Ga4Al3N4P3 (space group Cm, #8) by DFT-PBEsol -> enthalpy of formation -0.60 eV atom⁻¹
FeB (space group Pnma, #62) by DFT (r2SCAN) (remark: doubtful: it includes the strain energy of another functional's geometry) -> enthalpy of formation -0.22 eV atom⁻¹; vs expt.: formation enthalpy = -73 kJ/mol (quoted from thermochemical reference data)
ZnSiCS (space group R3m) by DFT (LDA) (remark: doubtful: it includes the strain energy of another functional's geometry) -> enthalpy of formation -0.23 eV atom⁻¹
Re2Ni4GaAl (space group C2/m) by DFT-PBEsol -> enthalpy of formation -0.02 eV atom⁻¹
Ag4GeCS6 (space group Cm, #8) by DFT (r2SCAN) (remark: doubtful: it includes the strain energy of another functional's geometry) -> enthalpy of formation -0.07 eV atom⁻¹
SnO (space group Pmn2_1, #31) by DFT (LDA) (remark: doubtful: it includes the strain energy of another functional's geometry) -> enthalpy of formation -1.42 eV atom⁻¹; vs expt.: SnO (P4/nmm): formation enthalpy = -68.4 kcal/mol (single crystal, 298 K)
SnPtS4 (space group P2/m, #10) by DFT (LDA) (remark: doubtful: it includes the strain energy of another functional's geometry) -> enthalpy of formation -0.55 eV atom⁻¹
Cs3NbAl2C3 (space group P-62m, #189) by DFT-PBE -> enthalpy of formation 0.51 eV atom⁻¹
BiSbSeTe2 (space group P21/m), sheet, 1 layer by PBEsol+D3(BJ) (remark: doubtful: it includes the strain energy of another functional's geometry) -> enthalpy of formation -0.08 eV atom⁻¹
MgCdZn3Se5 (space group Imm2, #44) by DFT-PBEsol -> enthalpy of formation -0.74 eV atom⁻¹
In2Si2O7 (space group C2/m) by PW91 -> enthalpy of formation -2.34 eV atom⁻¹
ScGaAl6N8 (space group F-43m, #216) by revPBE (remark: doubtful: it includes the strain energy of another functional's geometry) -> enthalpy of formation -1.05 eV atom⁻¹
MoCo2B4 (space group Immm) by DFT-PBEsol -> enthalpy of formation -0.47 eV atom⁻¹
LaYGeI2 (space group P2/m) by r²SCAN+rVV10 -> enthalpy of formation -1.63 eV atom⁻¹
Cs2AgBi (space group Cmcm) by DFT-PBEsol -> enthalpy of formation -0.41 eV atom⁻¹
Cd4SSeTe2 (space group Cm, #8) by DFT-PBEsol -> enthalpy of formation -0.45 eV atom⁻¹
δ′-NbN (space group P6_3/mmc, #194) by DFT-PBE -> enthalpy of formation -1.11 eV atom⁻¹; vs expt.: NbN (phase not stated): formation enthalpy = -59 kcal/mol, or -1.28 eV/atom (298 K)
Hf2ZrTiS8, sheet by DFT-PBEsol -> enthalpy of formation -1.51 eV atom⁻¹
NiSi (space group Pmmn, #59) by DFT-PBEsol -> enthalpy of formation -0.55 eV atom⁻¹; vs expt.: NiSi (Pnma): formation enthalpy = -20.6 kcal/mol, or -0.447 eV/atom (298 K)
NiAs-type VP (space group P6_3/mmc, #194) by DFT-PBEsol -> enthalpy of formation -0.91 eV atom⁻¹; vs expt.: formation enthalpy = -255.2 kJ/mol (298 K, relative to red phosphorus)
Y2Re4Si2BC (space group C2/m) by r²SCAN+rVV10 (remark: doubtful: it includes the strain energy of another functional's geometry) -> enthalpy of formation -0.55 eV atom⁻¹
ZrPtSe4 (space group P2/m) by PET-OMat-S (machine-learned potential) (remark: doubtful: it includes the strain energy of another functional's geometry) -> enthalpy of formation -0.75 eV atom⁻¹
Ga2AlAsSb2 (space group Imm2, #44) by DFT-PBE -> enthalpy of formation -0.23 eV atom⁻¹
ordered Al0.5Ga0.5H3 (space group Imma, #74) by DFT-PBE -> enthalpy of formation 0.13 eV atom⁻¹